Co3Mn4 (R-3) was studied in r2SCAN, where its volume dependence of the magnetic moment, ∂ln m/∂ln V equals 0.48 and its bulk modulus under hydrostatic loading equals 169 GPa.
Within r2SCAN, Au4Ni3 (I4/mmm) is found to have a volume dependence of the magnetic moment, ∂ln m/∂ln V of 6.62 and a bulk modulus under hydrostatic loading of 163 GPa.
Within r²SCAN+U, Mn2YCaO6 (Pmn21) is found to have a volume dependence of the magnetic moment, ∂ln m/∂ln V of 0.45 and a bulk modulus under hydrostatic loading of 187 GPa.
Within r2SCAN, YFe2Si2B (P4/mmm) is found to have a volume dependence of the magnetic moment, ∂ln m/∂ln V of 1.52 and a bulk modulus under hydrostatic loading of 147 GPa.
MnMoTaTi (P4mm) was studied in r2SCAN, where its volume dependence of the magnetic moment, ∂ln m/∂ln V equals 1.70 and its bulk modulus under hydrostatic loading equals 137 GPa.
Rh3Mn3ScP4 (P-6m2) was studied in r2SCAN, where its volume dependence of the magnetic moment, ∂ln m/∂ln V equals 1.16 and its bulk modulus under hydrostatic loading equals 140 GPa.
Within r2SCAN, TaFeRh2 (P4/mmm) is found to have a volume dependence of the magnetic moment, ∂ln m/∂ln V of 0.86 and a bulk modulus under hydrostatic loading of 241 GPa.
Within r2SCAN, Pd4NiLa2Sb3 (P-4m2) is found to have a volume dependence of the magnetic moment, ∂ln m/∂ln V of 2.80 and a bulk modulus under hydrostatic loading of 105 GPa.
As measured, Fe2SrAs2 (I4/mmm) has a bulk modulus of 63.63 GPa (powder, 295 K, synchrotron X-ray diffraction in helium). Within r2SCAN, Fe2SrAs2 (I4/mmm) is found to have a volume dependence of the magnetic moment, ∂ln m/∂ln V of 0.50 and a bulk modulus under hydrostatic loading of 59.9 GPa.
VAs (Cmcm) was studied in r2SCAN, where its volume dependence of the magnetic moment, ∂ln m/∂ln V equals 1.44 and its bulk modulus under hydrostatic loading equals 101 GPa.
Within r2SCAN, Ni2Zn (C2/m) is found to have a volume dependence of the magnetic moment, ∂ln m/∂ln V of 1.64 and a bulk modulus under hydrostatic loading of 183 GPa.
Within r2SCAN, InIrCoSc (F-43m) is found to have a volume dependence of the magnetic moment, ∂ln m/∂ln V of 1.61 and a bulk modulus under hydrostatic loading of 144 GPa.
Within r2SCAN, AuPt6Mn (P4/mmm) is found to have a volume dependence of the magnetic moment, ∂ln m/∂ln V of 0.59 and a bulk modulus under hydrostatic loading of 231 GPa.
Within r2SCAN, Fe2ScLaGe2C (Cm) is found to have a volume dependence of the magnetic moment, ∂ln m/∂ln V of 1.30 and a bulk modulus under hydrostatic loading of 94.6 GPa.
Within r2SCAN, AgMgCe (P-62m) is found to have a volume dependence of the magnetic moment, ∂ln m/∂ln V of 0.49 and a bulk modulus under hydrostatic loading of 49.5 GPa.
Within r2SCAN, τ-AlMn is found to have a volume dependence of the magnetic moment, ∂ln m/∂ln V of 1.03 and a bulk modulus under hydrostatic loading of 95.3 GPa.
Within r2SCAN, Mo3Ni3C (Fd-3m) is found to have a volume dependence of the magnetic moment, ∂ln m/∂ln V of 14.3 and a bulk modulus under hydrostatic loading of 282 GPa.
Within r2SCAN, CoVNb (Imma) is found to have a volume dependence of the magnetic moment, ∂ln m/∂ln V of 6.23 and a bulk modulus under hydrostatic loading of 202 GPa.
Within r2SCAN, AlCrIr2 (I4/mmm) is found to have a volume dependence of the magnetic moment, ∂ln m/∂ln V of 1.07 and a bulk modulus under hydrostatic loading of 250 GPa.
Within r2SCAN, Y2MgCo9 (R3m) is found to have a volume dependence of the magnetic moment, ∂ln m/∂ln V of 0.69 and a bulk modulus under hydrostatic loading of 125 GPa.
ZnVTi4 (C2/m) was studied in r2SCAN, where its volume dependence of the magnetic moment, ∂ln m/∂ln V equals 1.34 and its bulk modulus under hydrostatic loading equals 116 GPa.
Within r2SCAN, Ir4Cu3CaO12 (Im-3) is found to have a volume dependence of the magnetic moment, ∂ln m/∂ln V of 1.83 and a bulk modulus under hydrostatic loading of 242 GPa.
SnPt6V (P4/mmm) was studied in r2SCAN, where its volume dependence of the magnetic moment, ∂ln m/∂ln V equals 1.17 and its bulk modulus under hydrostatic loading equals 233 GPa.
Rh3Ba4O10 (P21/c) was studied in r2SCAN, where its volume dependence of the magnetic moment, ∂ln m/∂ln V equals 0.13 and its bulk modulus under hydrostatic loading equals 101 GPa.